Computed values

1. K2NiF4-type F4MgRb2: DFT-r2SCAN V/N 16 Å³/atom
2. Cl4MgZn (space group I-4): rev-vdW-DF2 total magnetic moment per atom 0.0 μ_B/atom
3. Au2Nb (space group P6/mmm): DFT-r2SCAN V/N 17 Å³/atom [experimental value: volume = 16.89 Å³/atom (diffraction)]
4. F18La5Y (space group C2): DFT-r2SCAN volumetric mass density 5.84 g/cm3, decomposition energy (negative if stable) 12 meV per atom, cohesive energy 6.14 eV per atom
5. AlB4V (space group Immm): r2SCAN, harmonic lowest Γ-point optical phonon frequency (r2SCAN, negative if imaginary) 239 1/cm, highest Γ-point phonon frequency without LO-TO splitting (r2SCAN) 998 1/cm, DFT (r2SCAN) frequency of the lowest-lying period-doubling lattice mode (imaginary taken as negative) 194 1/cm, largest imaginary phonon frequency (r2SCAN, given as negative, 0 if none) 0 1/cm, upper limit of the r2SCAN phonon spectrum 1016 1/cm, phonon DOS centroid (r2SCAN) 541 1/cm
6. AsPdSc (space group F-43m): r2SCAN+rVV10 volumetric mass density 6.70 g/cm3, decomposition energy (negative if stable) 89 meV per atom, cohesive energy 5.05 eV per atom
7. CuHS (space group P-3m1): r2SCAN+D4 volumetric mass density 3.92 g/cm3, decomposition energy (negative if stable) 77 meV per atom
8. GeNi2P5 (space group C2/m): DFT-r2SCAN enthalpy of formation -0.3 eV per atom
9. AlSiCN (space group P3m1): r2SCAN+D4, averaged at 300 K mean hole effective mass m_h* 1.06 m0
10. Mg2Ru2Ti (space group I4/mmm): DFT-PBEsol enthalpy of formation -0.2 eV per atom
11. AuLiTe (space group F-43m): r2SCAN+rVV10 volumetric mass density 8.10 g/cm3, decomposition energy (negative if stable) 135 meV per atom, cohesive energy 3.13 eV per atom, total DOS at the Fermi energy 0.00 per eV per atom
12. Na4Mg5Se5Cl4 (space group Pmn21): DFT-HSE06 computed band-gap energy 3.3 eV
13. F5HKP (space group P4/nmm): G0W0@r2SCAN, before the exciton computed G0W0 band gap without excitonic effects 12.62 eV
14. ClFHRb (space group Ima2): DFT-r2SCAN d_h 13.1 pC/N, minimum principal piezoelectric strain coefficient for a field along the polar axis -18.8 pC/N, largest shear piezoelectric strain constant 38.2 pC/N, maximum thickness-shear mode (TSM) coupling k² 10.9 %
15. PbSe2Tl (space group P4/mmm): DFT-PBEsol logarithmic average phonon frequency ω_log 6.7 meV, clean-limit London penetration depth 81 nm, ξ_clean 34 nm, superconducting gap anisotropy on the Fermi surface 70 %, λ⟨ω²⟩ 89 meV²
16. Pd8Sb4Y3 (space group Fm-3m): DFT-r2SCAN volumetric mass density 9.27 g/cm3, decomposition energy (negative if stable) 19 meV per atom, cohesive energy 4.57 eV per atom, total DOS at the Fermi energy 0.56 per eV per atom